According to SCAN, Hf<sub>3</sub>SnO<sub>8</sub> (Amm2, orthorhombic) has an electron effective mass m* of 0.54 m_0.
At the DFT-r2SCAN level, cubic SrTiO<sub>3</sub> (Pm-3m, cubic) (-2.4% axial strain in the [110] direction) shows an electron effective mass m* of 0.59 m_0. Experiment gives SrTiO3 (Pm-3m) an electron mass of 1.8 mₑ (roughly, a density-of-states mass, at light doping, below 9 K, from the electronic specific heat, on Nb-doped single crystals).
At the DFT-r2SCAN level, Pb2SiSe4 (P21/c) (-0.75% biaxial strain in the (001) plane) shows an electron effective mass m* of 0.52 m_0.
At the DFT-PBEsol level, ordered ZnSn<sub>0.5</sub>Ge<sub>0.5</sub>O<sub>3</sub> (R3, rhombohedral) (+0.8% equibiaxial strain in (0001)) shows an electron effective mass m* of 0.19 m_0.
At the DFT-PBE level, ordered Mg<sub>0.75</sub>Zn<sub>0.25</sub>Te (P-43m, cubic) (-2% equibiaxial strain in (111)) shows an electron effective mass m* of 0.16 m_0.
At the optB88-vdW level, ordered CdSe<sub>0.2</sub>Te<sub>0.8</sub> (R3m, rhombohedral) (-3.6% equibiaxial strain in (0001)) (remark: doubtful: the gap is so narrow that the bands may be inverted) shows an electron effective mass m* of 0.05 m_0.
At the GLLB-SC level, a freestanding sheet of GeBi<sub>2</sub>Te<sub>4</sub> (-1% uniaxial strain along the shortest lattice vector) shows an electron effective mass m* of 0.14 m_0.
According to DFT-PBEsol, cubic BaZrO3 (Pm-3m) (+2.25% uniaxial strain along [001]) has an electron effective mass m* of 0.48 m_0.
At the DFT-PBEsol level, a sheet of SnSSe (remark: doubtful) shows an electron effective mass m* of 0.33 m_0.
At the DFT-r2SCAN level, LaPb<sub>2</sub>TaO<sub>6</sub> (C2/m, monoclinic) (+2.4% equibiaxial strain in (001), other strain components zero) shows an electron effective mass m* of 0.37 m_0.
At the DFT-PBE level, Pb2ZrTiO6 (I4mm) (remark: doubtful) shows an electron effective mass m* of 0.89 m_0.
At the DFT-PBEsol level, La2ScAlO6 (I4/m) shows an electron effective mass m* of 0.67 m_0.
According to rev-vdW-DF2, Sb<sub>2</sub>ScAlO<sub>6</sub> (Pmm2, orthorhombic) has an electron effective mass m* of 0.32 m_0.
At the rev-vdW-DF2 level, ordered Sn<sub>0.5</sub>Ge<sub>0.5</sub>Se (Pmc2<sub>1</sub>, orthorhombic) (+1.5% equibiaxial strain in (001), other strain components zero) shows an electron effective mass m* of 0.26 m_0.
According to DFT-PBE, ordered In<sub>0.5</sub>Ga<sub>0.5</sub>P (Cm, monoclinic) (-0.75% axial strain in the [100] direction) has an electron effective mass m* of 0.08 m_0. Experimentally, In0.5Ga0.5P (alloy, F-43m) has an electron mass of 0.092 m_e (film, optically detected cyclotron resonance).
According to DFT-PBEsol, 15R-SiC (R3m, rhombohedral) (+1% equibiaxial strain in (0001), other strain components zero) has an electron effective mass m* of 0.34 m_0. As measured, unstrained SiC (15R, R3m) has an electron mass of 1 m_e.
According to DFT-PBE, SrPbTi<sub>2</sub>O<sub>6</sub> (Pmm2, orthorhombic) (-2.25% equibiaxial strain in (010)) (remark: doubtful) has an electron effective mass m* of 0.64 m_0.
At the rev-vdW-DF2 level, MgGeO<sub>2</sub> (Cm, monoclinic) shows an electron effective mass m* of 0.84 m_0.
At the r²SCAN+D4 level, a sheet of Sb2AsPS8 shows an electron effective mass m* of 0.54 m_0.
At the DFT-PBEsol level, ilmenite-type NaBiO<sub>3</sub> shows an electron effective mass m* of 0.35 m_0.
At the optB86b-vdW level, NaSb<sub>2</sub>NbO<sub>6</sub> (P4mm, tetragonal) (under 4 GPa) shows an electron effective mass m* of 0.56 m_0.
At the DFT (LDA) level, ordered Mg<sub>0.4</sub>Cd<sub>0.6</sub>S<sub>0.2</sub>Te<sub>0.8</sub> (Cm, monoclinic) (uniaxial strain ∥ [010]: -2.4%, transverse dimensions constant) shows an electron effective mass m* of 0.11 m_0.
At the DFT-PBE level, Ga<sub>2</sub>ScAlO<sub>6</sub> (R3, rhombohedral) shows an electron effective mass m* of 0.36 m_0.
At the non-SCC DFTB+LJ (tight binding) level, h-BN (+2% equibiaxial strain in (0001)) shows an electron effective mass m* of 0.62 m_0.